{"compound": "AuCu3-type In3Y", "space_group": "Pm-3m", "method": "DFT-LDA", "density of states within about 0.2 eV of the Fermi energy [states/eV per atom]": 0.437, "mean magnitude of the group velocity on the Fermi surface [10⁵ m/s]": 7.428}
{"compound": "beta-Mg2Si", "method": "GGA-PBE", "frequency of the lowest Γ-point optical mode (negative values denote imaginary frequencies) [cm-1]": 255.1}
{"compound": "InAu2Zr", "space_group": "Fm-3m", "system": "on the lattice of ZrCu2In", "method": "LDA (VWN)+SOC", "calculated E_gap [eV]": 0.0}
{"compound": "δ-TiH2", "space_group": "Fm-3m", "system": "+2% biaxial strain in the (001) plane", "method": "GGA-PBEsol", "room-temperature resistivity [μΩ cm]": 32, "experimental value": "unstrained TiH2 (Fm-3m): resistivity 71 μΩ cm (polycrystal, 298 K, AC impedance at 10 Hz)"}
{"compound": "CoGa3", "space_group": "P4/mmm", "method": "PET-OMat-S (machine-learned potential)", "elastic stiffness coefficient c11 [GPa]": 139.9, "elastic stiffness coefficient c12 [GPa]": 58.79, "elastic stiffness coefficient c13 [GPa]": 34.13, "elastic stiffness coefficient c33 [GPa]": 133.3, "elastic stiffness coefficient c44 [GPa]": -21.51}
{"compound": "CdSnSSe", "space_group": "R3m", "method": "GGA-PBEsol", "frequency of the lowest Γ-point optical mode (negative values denote imaginary frequencies) [cm-1]": 70.31}
{"compound": "defect chalcopyrite In2CdTe4", "space_group": "I-4", "method": "GGA-PBEsol", "elastic stiffness coefficient c44 [GPa]": 20.27, "polycrystalline Poisson's ratio ν (Hill average)": 0.268, "polycrystalline longitudinal sound velocity [km/s]": 2.775, "polycrystalline shear wave velocity [km/s]": 1.563, "elastic Debye temperature θ_D [K]": 159.0}
{"compound": "cubic antiperovskite Ca3NSb", "method": "PBE+D4", "average electron effective mass [m₀]": 0.14}